Computed values

[HSE06] monoclinic Sr2PdPtAs2 [Pc, #7]: average volume per atom = 23.3 Å3/atom
[r2SCAN+SOC] cubic Rb2NbCl6 [Fm-3m, #225]: average volume per atom = 28.4 Å3/atom
[PBEsol] PtPdNi4 [F-43m]: average volume per atom = 11.9 Å3/atom
[LDA] rhombohedral Sb2Se2Te [R3m, #160], -1.2% uniaxial strain parallel to [1-100]: average volume per atom = 27.1 Å3/atom; vs experiment: unstrained Sb2Se2Te (R3m): volume = 28.79 Å³/atom (diffraction)
[PBEsol] cubic MgTiNi2 [Fm-3m, #225]: average volume per atom = 13.2 Å3/atom
[rVV10] monoclinic Pb3GeSe8 [P2/m, #10]: average volume per atom = 27.0 Å3/atom
[PBEsol] Ta2Pd3 [Fmmm]: average volume per atom = 15.6 Å3/atom
[r²SCAN] tetragonal MnFeZn4 [P4/mmm, #123], +1.6% uniaxial strain parallel to [100]: average volume per atom = 13.7 Å3/atom
[PET-OMAD-S (machine-learned potential)] tetragonal RuPdSi2 [P4/mmm, #123]: average volume per atom = 13.1 Å3/atom
[MACE-MPA-0+D3(BJ) (machine-learned potential)] hexagonal ordered In0.5Ga0.5S0.5Se0.5 [P63mc, #186]: average volume per atom = 26.1 Å3/atom
[PBEsol] orthorhombic MgZn2Te3 [Pmn21, #31]: average volume per atom = 29.6 Å3/atom
[MACE-MPA-0 (machine-learned potential)] hexagonal ScIr3B2 [P6/mmm, #191]: average volume per atom = 12.9 Å3/atom